Computed values

orthorhombic ordered PdSn0.5Ge0.5 (space group Pmn21) by LDA -> volume per atom 17.0 Å³/atom
MnP-type VS (100) surface, t_film = 8.8 Å by PBE -> mean distance to the closest neighbouring atom 2.319 Å, z_max − z_min of the slab's atomic positions 8.914 Å, shortest interatomic distance d_min 2.287 Å
orthorhombic W2NbZrN4 (space group Pmm2), neutral N vacancy (V_{N}) (next to 2 Nb, 3 W and 1 Zr), 32-atom supercell by PBEsol -> density of states N(E) averaged over approximately EF ± 0.4 eV 0.301 states/eV per atom
orthorhombic NiPtSi2 (space group Pmn21), neutral antisite Si on the Pt sublattice (Si_{Pt}), 32-atom supercell, referenced to the pure elements by SevenNet-0 (machine-learned potential) -> defect formation energy 2.04 eV
C49 TiSi2 (001) surface (space group Cmcm), t_film = 5.4 Å by LDA (remark: doubtful: it includes the strain energy of another functional's geometry) -> surface energy γ 2.06 J/m^2
trigonal Rh3Si2 (0001) surface (space group P-3m1), t_film = 10.1 Å by optB88-vdW -> density of states N(E) averaged over approximately EF ± 0.2 eV 0.551 states/eV per atom
Pt3TeSe5 (space group P3m1), neutral Pt vacancy (site 2 of 3), 36-atom cell, from the pure elements by PBE+D3(BJ) -> defect formation energy 2.13 eV
rhombohedral SnPbSTe (space group R3m) by r2SCAN -> calculated maximum bandgap in the neighbourhood of the Fermi energy 0.471 eV, calculated energy separation between the highest filled and lowest empty states 0.471 eV
tetragonal Al4ZnCu (space group I422) by PBE -> volume per atom 15.7 Å³/atom
TlNa, (110)-oriented film, thickness ≈ 8 Å, Pb substituted for the outermost Na by r2SCAN (remark: doubtful) -> density of states N(E) averaged over approximately EF ± 0.2 eV 0.469 states/eV per atom
rhombohedral ZnPbS2 (space group R3m) by WC (remark: doubtful: it includes the strain energy of another functional's geometry) -> heat of formation -0.56 eV atom⁻¹
hexagonal Li2Ba2CS (space group P-6m2), neutral S vacancy (V_{S}), 24-atom supercell by HSE06@PBE -> calculated maximum bandgap in the neighbourhood of the Fermi energy 0.656 eV, calculated energy separation between the highest filled and lowest empty states 0.656 eV
orthorhombic TiSi (space group Cmmm) by PBEsol -> heat of formation -0.61 eV atom⁻¹ [measured: TiSi (Pnma): formation enthalpy = -39.2 kcal/mol (298 K)]
tetragonal In2CuPS2 (100) surface (space group I-4m2), t_film = 6.0 Å by PBEsol (remark: doubtful) -> E_vac − EF 4.57 eV
Ga3As2Sb (space group Imm2) by SevenNet-l3i5 (machine-learned potential) -> volume per atom 25.6 Å³/atom
gamma-CuI (space group F-43m) by r2SCAN -> calculated VBM–CBM gap 1.79 eV [measured: band gap = 2.95 eV]
rutile SnO2 (100) surface (space group P42/mnm), t_film = 4.8 Å by PBEsol -> mean distance to the closest neighbouring atom 2.010 Å, z_max − z_min of the slab's atomic positions 4.445 Å, shortest interatomic distance d_min 2.004 Å
ordered W0.5Mo0.5Te0.5Se1.5, 2D sheet by optB88-vdW (remark: doubtful: the gap is so narrow that the bands may be crossed or inverted) -> calculated VBM–CBM gap 0.13 eV
tetragonal AlP (space group I-4m2), Si substitutional on P (Si_{P}), -0.8% (001) epitaxial strain, dopant fraction 1/27 by PBE (remark: doubtful: the moment doesn't fit the electron count, so bands are partly filled on this k-mesh) -> net μ_spin per cell 0.501 μB, largest local spin magnetic moment μ_spin 0.069 μB
In2Ga3N5 (space group R3m), Sn substituting for In (site 1 of 2), 25% Sn by PBE+D3(BJ) -> calculated energy separation between the highest filled and lowest empty states 0.000 eV
hexagonal TaGe2 (0001) surface (space group P6222), t_film = 6.7 Å by PBEsol -> surface energy γ 2.08 J/m^2
Li3Sb (space group Fm-3m) by PBE -> calculated VBM–CBM gap 0.72 eV [measured: band gap = 1.25 eV (β)]
trigonal ordered Mg0.25Hg0.25Zn0.5S (space group P3m1) by HSE06 -> calculated maximum bandgap in the neighbourhood of the Fermi energy 2.094 eV, calculated energy separation between the highest filled and lowest empty states 2.094 eV
tetragonal Os2CsO6 (space group I41/amd), Cl substitutional on O (Cl_{O}), 1/24 substitution by PBEsol -> substitution energy E_sub 1.08 eV
AuAlSn2 (space group P-3m1), (11-20) surface, 4.5 Å film by MACE-MPA-0 (machine-learned potential) -> surface energy γ 0.50 J/m^2
MgTiO3 (space group C2/m) by PBEsol -> volume per atom 10.4 Å³/atom [measured: MgTiO3 (R-3): volume = 10.25 Å³/atom (diffraction)]
orthorhombic Ta2PdSe5 (space group Cmcm), 2D sheet, thickness of 2 layers by PBE+D3(BJ) -> calculated VBM–CBM gap 0.00 eV
MgZnO2 (space group R3m), (11-20) surface, 8.1 Å film by HSE06 -> E_vac − E_VBM 6.60 eV
monoclinic ordered W0.25Mo0.75Te0.25SSe0.75 (space group Pm) by LAK (remark: doubtful) -> conduction-band effective mass 0.65 mₑ
monoclinic BiLiCl4 (space group C2/m), 2D sheet, 1L by RPBE+D3 (remark: doubtful: it includes the strain energy of another functional's geometry) -> heat of formation -1.28 eV atom⁻¹
monoclinic ZrHf2S6 (space group C2/m), 2D sheet, 1L by HSE06@PBE -> calculated minimum vertical band gap 2.276 eV
Be5Au (space group F-43m), Si substituting for Be (6-fold site), 2.5% Si by PBEsol -> density of states N(E) averaged over approximately EF ± 0.4 eV 0.172 states/eV per atom